Computed values

| formula | symmetry | system | functional | remark | result | experimental value |
|---|---|---|---|---|---|---|
| MgSeO4 | I-4 | - | BLYP | - | calculated band gap Eg 4.3 eV | - |
| Ga2AlSb3 | C222 | - | PET-MAD-S 1.6+D3(BJ) (machine-learned potential) | - | cell volume per atom 29 Å³ per atom | - |
| BaO2 | Cmcm | uniaxial strain ∥ [010]: -3.6% | GAM | - | lowest zone-centre optic mode frequency (negative when imaginary) 91.06 cm⁻¹; mean clamped-ion dielectric constant 3.038; long-wavelength index of refraction (isotropic average) 1.743 | unstrained BaO2 (I4/mmm): refractive index = 1.85 (at 589 nm, greatest principal value) |
| TiSiO4 | Cmmm | applied [010]–[001] shear of +4.5% | DFT (r2SCAN) | without LO-TO splitting | ω_max(Γ) 875 cm⁻¹ | - |
| CaMgRh2N2 | P4/mmm | - | DFT (r2SCAN) | - | density of states N(E) averaged over approximately EF ± 0.2 eV 0.453 states/eV per atom; polycrystalline shear modulus in the Voigt-Reuss-Hill approximation 50.71 GPa; Hill-averaged Young's modulus 134.4 GPa; second-order elastic constant C11 174.0 GPa; second-order elastic constant C12 33.98 GPa; second-order elastic constant C13 76.48 GPa | - |
| Ag2GaBSe4 | I-4 | - | DFT-PBEsol | doubtful | directional harmonic mean hole mass ⟨1/mh*⟩⁻¹ 0.632 m_e | - |
| Ni6In2C | Fm-3m | - | hybrid DFT (HSE06) | - | bulk modulus K 168 GPa | - |
| TlFeS2 | C2/m | - | MS0 | not the ground state; doubtful | density of states N(E) averaged over approximately EF ± 0.4 eV 0.758 states/eV per atom | - |
| SrMg2Bi2 | P-3m1 | - | DFT (r2SCAN) | - | ρ 5.751 g/cm3; average nearest-neighbor distance 3.038 Å; a-axis lattice constant 4.810 Å; c 7.987 Å; Bi-site bond length averaged over the 4 nearest neighbours 2.942 Å | - |
| CaF2-type NiSi2 | - | (110) plane strained biaxially by -2.25% | DFT-PBEsol | - | cell volume per atom 13 Å³ per atom | unstrained NiSi2 (Fm-3m): volume = 13.17 Å³/atom (diffraction) |
| Ba3Zn2O5 | Immm | - | DFT-PBEsol | - | heat of formation -2.1 eV/atom | - |
| chalcopyrite CdGeP2 | - | +1% equibiaxial strain in (001), other strain components zero | PBE0 | - | lowest zone-centre optic mode frequency (negative when imaginary) 68.72 cm⁻¹ | - |